At the MACE-MPA-0+D3(BJ) (machine-learned potential) level, YAH (YAlO3) shows a total energy with respect to the Pm-3m structure of -1.98 meV per atom.
According to DFT (LDA), AlB3P4 (space group No. 187) has an E_f of 0.4 eV/atom.
At the DFT-HSE06 level, HgZn2Sn3P6 (space group P-4m2) (+3% biaxial strain in the (001) plane, other dimensions held) shows a calculated direct gap Eg,dir of 0.458 eV.
According to PBEsol0, CaZn2P2 (space group No. 164) (+1% (0001) biaxial strain) has a calculated direct gap Eg,dir of 2.223 eV.
According to DFT-r2SCAN, wurtzite BN (+0.5% [0001] uniaxial strain) has a V/N of 6 A^3/atom. In experiments on unstrained BN (F-43m), the volume is 5.91 Å³/atom (diffraction).
At the DFT-PBE level, Cu2SnSiO4 (space group No. 164) shows a volumetric mass density of 5.329 g cm⁻³, a nearest-neighbor distance averaged over all atoms of 1.946 Å, a cell length a of 3.189 Å, a cell length c of 11.96 Å and a Sn-site bond length averaged over the 6 nearest neighbours of 2.262 Å.
At the DFT-PBE level, TaNb3O8 (space group No. 65) (+1% (001) biaxial strain) shows a V/N of 12 A^3/atom.
At the PBE+U level, LiNi6O6F (space group No. 139) shows a V/N of 9 A^3/atom.
At the DFT-PBEsol level, Ti4Hf4CN7 (space group No. 38) shows a largest Hf–ligand distance in the first coordination shell of 2.245 Å.
At the revPBE level, Zn4TeSeS2 (space group No. 8) shows a V/N of 25 A^3/atom.
According to MACE-MPA-0 (machine-learned potential), Mg6ZnS7 (space group No. 119) has a V/N of 23 A^3/atom.
According to DFT-PBE, TiTa2Al9 (space group No. 69) (+1.5% (001) biaxial strain) has an average DOS within approximately ±0.4 eV of the Fermi level of 0.269 states/eV per atom.
According to DFT-PBE, CdMgC2S6 (space group R-3) has a calculated bandgap of 0.9 eV.
At the GFN1-xTB (tight binding) level, altaite (PbTe) (+0.5% (001) biaxial strain) shows an energy relative to the unstrained structure of 1.462 meV per atom and a mean in-plane stress σ∥ (positive = tensile) of 1.491 GPa.
At the revPBE level, TiTaC2 (space group No. 123) shows an average DOS within approximately ±0.2 eV of the Fermi level of 0.304 states/eV per atom and a Fermi velocity averaged over the Fermi surface of 6.863 10⁵ m/s.
At the DFT-PBEsol level, Hf2ZrTiO8 (space group No. 21) (+1.5% (001) biaxial strain) shows a V/N of 13 A^3/atom.
According to DFT-PBE, AgPO3 (space group No. 160) has a lowest q = 0 optical phonon frequency ν_opt (minus sign if imaginary) of -119.2 1/cm, an average high-frequency dielectric constant of 3.152 and a directionally averaged long-wavelength refractive index of 1.776.
At the PET-OMat-S (machine-learned potential) level, Co3Au3Sn2 (space group No. 160) shows a V/N of 18 A^3/atom.
At the DFT-PBE level, CoTe (space group No. 194) (+0.75% (0001) biaxial strain) shows a V/N of 18 A^3/atom.
According to DFT-PBEsol, Ge3Si (space group No. 160) (-3% (10-10) biaxial strain) has a V/N of 21 A^3/atom.
At the DFT-r2SCAN level, TaNbN2 (space group No. 174) (uniaxial strain ∥ [0001]: +3%, transverse dimensions constant) shows an average DOS within approximately ±0.4 eV of the Fermi level of 0.120 states/eV per atom.
According to DFT (LDA), L10 NiFe (space group P4/mmm) has a V/N of 10 A^3/atom. In the lab, it shows a volume of 11.49 Å³/atom (diffraction).
At the optB88-vdW level, Bi2Sb2S3Se3 (space group R3m) (at 1 GPa) shows a V/N of 27 A^3/atom.
At the RPBE level, HfC (space group No. 225) (cell parameters taken from TaC) shows an average DOS within approximately ±0.2 eV of the Fermi level of 0.136 states/eV per atom.
At the optB86b-vdW level, Pb2ZrTiO6 (space group No. 25) (+1.5% [100] uniaxial strain) (remark: doubtful) shows an electron effective mass m* of 1.04 m_e.
At the DFT-PBEsol level, WRu3 (space group Pm-3m) shows an average DOS within approximately ±0.2 eV of the Fermi level of 0.866 states/eV per atom, a Fermi velocity averaged over the Fermi surface of 5.058 10⁵ m/s, a shear modulus (VRH average) of 188.3 GPa, a modulus of elasticity (Hill average) of 477.4 GPa, a c11 of 508.6 GPa and a c12 of 259.8 GPa.
According to DFT-PBE, Ge5HfN8 (space group Pm) (remark: doubtful) has an E_f of -0.2 eV/atom.
At the PW91 level, IrNi3GeSi3 (space group No. 6) shows an average DOS within approximately ±0.2 eV of the Fermi level of 0.275 states/eV per atom.
According to RPBE, Ni4TiPbO8 (space group No. 216) (remark: not the ground state) has a total magnetic moment per atom of 0.6 μB per atom.
At the HSE06@PBE level, AlInO3 (space group R3c) (+0.8% biaxial strain in the (0001) plane) shows a calculated direct gap Eg,dir of 3.950 eV.
According to DFT-PBE, FeCo3 (space group No. 123) (+1% (100) biaxial strain) has a cell length c of 7.207 Å, a volumetric mass density of 8.491 g cm⁻³, a nearest-neighbor distance averaged over all atoms of 2.489 Å, a minimum first-shell coordination distance d_min of Fe of 2.491 Å, a largest Fe–ligand distance in the first coordination shell of 2.573 Å and a relative change in the (100) interplanar spacing of -0.714 %.
According to DFT-PBE, Cr2Fe2Zr2Si5 (space group No. 72) has a V/N of 14 A^3/atom.